Calculated properties

Task: estimate the PBE result for tetragonal LiKF₂ in I4̄2d, no. 122.
Answer: ΔHf -2.80 eV atom⁻¹

Task: estimate the PBEsol result for hexagonal Pd₄ZrSi in P6̄, no. 174 (remark: doubtful: it includes the strain energy of another functional's geometry).
Answer: ΔHf -0.66 eV atom⁻¹

Task: estimate the PET-MAD-S 1.6 (machine-learned potential) result for orthorhombic Th₃Rh₃AlGa₂ in Amm2, no. 38.
Answer: ΔHf -0.98 eV atom⁻¹

Q: What does revPBE give for CoAgCu3 in Imm2 (remark: doubtful: it includes the strain energy of another functional's geometry)?
A: The ΔHf is 0.27 eV atom⁻¹.

Q: What does PBEsol give for β-brass (CuZn) (remark: doubtful: it includes the strain energy of another functional's geometry)?
A: The ΔHf is -0.09 eV atom⁻¹.
Experimentally, it has a formation enthalpy of -23.9 kJ/mol, or -0.124 eV/atom.

Q: What does PBEsol give for trigonal Ge₃Si₂C₃ in P3m1, no. 156 (remark: doubtful: it includes the strain energy of another functional's geometry)?
A: The ΔHf is 0.43 eV atom⁻¹.

Task: estimate the PBEsol result for monoclinic PtPdTe₄ in C2/m, no. 12 (remark: doubtful).
Answer: ΔHf -0.39 eV atom⁻¹

Task: estimate the PBE result for tetragonal Fe₂Co₃Ni₃ in P4̄m2, no. 115 (remark: doubtful: it includes the strain energy of another functional's geometry).
Answer: ΔHf -0.03 eV atom⁻¹

Task: estimate the PET-OMat-S (machine-learned potential) result for a sheet of TlI in Cmcm (1 layer) (remark: doubtful: it includes the strain energy of another functional's geometry).
Answer: ΔHf -0.75 eV atom⁻¹

Q: What does MACE-MPA-0+D3(BJ) (machine-learned potential) give for low cristobalite (SiO₂)?
A: The ΔHf is -2.99 eV atom⁻¹.
Measurements on it find a formation enthalpy of -909.5 kJ/mol (α-cristobalite, 298 K).

Task: estimate the LDA result for monoclinic Hf₂Pt₅NiSi₈ in Pm, no. 6 (remark: doubtful: it includes the strain energy of another functional's geometry).
Answer: ΔHf -0.54 eV atom⁻¹

Task: estimate the PBEsol result for rocksalt HfN in Fm3̄m, no. 225 (remark: doubtful: it includes the strain energy of another functional's geometry).
Answer: ΔHf -1.97 eV atom⁻¹
When it is measured, the formation enthalpy is -88.2 kcal/mol (B1, 298 K).